Simulation summary

When TaNb2P3 in Imm2 is calculated with DFT-PBEsol, the mean atomic volume is 15.5 Å³/atom. We ran MACE-MPA-0 (machine-learned potential) on In8O8STe3 in P4/mmm and found that its mean atomic volume is 17.5 Å³/atom. We ran DFT-PBEsol on Ra2SrP2O8 in R-3m and found that its mean atomic volume is 14.7 Å³/atom. In the lab, unstrained CrSi2 (P6422) shows a volume of 12.02 Å³/atom (diffraction). When C40 chromium disilicide (uniaxial strain ε = -1.2% along [0001]) is calculated with DFT (r2SCAN), the mean atomic volume is 11.5 Å³/atom. We ran PBEsol+D3 on ordered In0.5Ga0.5S in P-3m1 and found that its mean atomic volume is 23.0 Å³/atom. Measurements on WO2 (P21/c) find a volume of 11.09 Å³/atom (diffraction). We ran WC on rutile-type tungsten dioxide and found that its mean atomic volume is 11.1 Å³/atom. When ordered Ba0.5Sr0.5ZrO3 in P4/mmm is calculated with DFT-PBEsol, the mean atomic volume is 14.4 Å³/atom. When Cs4TiSnCl12 in P4/mmm (at 2 GPa) is calculated with CHGNet 0.3.0 (machine-learned potential), the mean atomic volume is 28.7 Å³/atom. We ran PET-OMAD-S (machine-learned potential) on LiZnAuSn in F-43m (at 3 GPa) and found that its mean atomic volume is 16.4 Å³/atom. In experiments on Se (P21/c), the volume is 29.25 Å³/atom (150 K, diffraction). We ran MS2 on Se (selenium) in C2/m and found that its mean atomic volume is 22.5 Å³/atom. When HfZr4C2N3 in Cm is calculated with PET-MAD-S 1.6 (machine-learned potential), the mean atomic volume is 12.4 Å³/atom. We ran DFT-PBE on Ba2SnTiO6 in P4/mmm (+0.5% (110) biaxial strain) and found that its mean atomic volume is 14.0 Å³/atom.